DFT results

Within DFT-PBEsol, Al2 Co1 Ga1 (space group Cmcm) is found to have a Debye temperature derived from elastic moduli of 450.2 K.
In3 Mg2 Mn1 S8 (space group R-3m) (0.5 GPa) was studied in DFT-r2SCAN, where its atomic volume equals 21.6 Å³/atom.
Within DFT-HSE06, Ba1 Bi2 Pd1 (space group Cmcm) (cell parameters taken from BaPdSb$_{2}$) is found to have a calculated band-gap energy of 0.00 eV.
Within DFT-PBEsol, F6 Mg1 Mn1 (space group P312) is found to have a bulk modulus B$_{0}$ of 65 GPa.
Within PET-OMAD-S (machine-learned potential), Ba4 P2 S1 (space group Fd-3m) is found to have an atomic volume of 40.9 Å³/atom.
Within PET-MAD-S 1.6+D3(BJ) (machine-learned potential), C$_{13}$H$_{6}$S$_{12}$ (space group P-1) (0.5 GPa) is found to have an atomic volume of 14.2 Å³/atom. In experiments on C13H6S12 (P-1) at ambient pressure, the volume is 15.35 Å³/atom (150 K, diffraction).
Within SevenNet-0 (machine-learned potential), a 2D sheet of ordered SnSe$_{0.5}$Te$_{0.5}$ (biaxially strained in plane by +1%) is found to have a total energy per atom referenced to zero strain of 1.199 meV atom⁻¹ and a mean in-plane stress (σ$_{xx}$ + σ$_{yy}$)/2 (negative in compression) of 0.374 N/m.
Ta2WFe (space group P4/mmm) (spins alternating (001) planes) was studied in HISS, where its density of states N(E) averaged over approximately E$_{F}$ ± 0.4 eV equals 0.532 states/eV per atom and its maximum atom-resolved spin moment equals 2.442 μ_B.